First-principles data

Fe3O2(BO3) (P2/m) by r2SCAN+U => cell volume per atom 10 Å³/atom [expt.: volume 9.95 Å³/atom (diffraction)]
Mg2HfSn2Se8 (P21) by r2SCAN+rVV10 => cell volume per atom 26 Å³/atom